DFT results

formula & space group & case & method & result & expt. \\
\hline
LaCuTeS & No. 14 & - & r2SCAN meta-GGA & lattice contribution to the thermal conductivity at room temperature (directional average, single isotope per element, r2SCAN + BTE) 1.77 W/(m·K); Γ_4ph/Γ_total of heat-carrying phonons at room temperature (r2SCAN, BTE) 10 % & - \\
Sr2BiVO6 & No. 36 & - & r2SCAN, averaged at 300 K & mean hole effective mass m_h* 4.68 m₀ & - \\
LiCrSnSe4 & No. 10 & transition: Néel & PBE force theorem & paramagnetic Curie temperature θ_p (force theorem) -15 K; spin-wave bandwidth (magnetic force theorem) 36 meV; magnon velocity from the magnetic force theorem 12.7 km s⁻¹ & - \\
AlCl3 & No. 12 & - & r2SCAN+rVV10 & cell volume per atom 22 A^3/atom & volume 22.09 Å³/atom (diffraction) \\
Cu2OF3 & R-3 & - & r2SCAN meta-GGA & total magnetic moment per atom 0.5 μB per atom & - \\
Ca3Sc4Al5 & No. 123 & - & DFT (PBEsol) & total magnetic moment per atom 0.0 μB per atom & - \\
Mg2Ir3Al2 & No. 139 & - & phonons alone in r2SCAN, at 300 K & r2SCAN electron mean free path at room temperature 70.7 nm & - \\
NaNb3S6 & P-31m & - & r2SCAN meta-GGA & formation enthalpy -1.3 eV/atom & - \\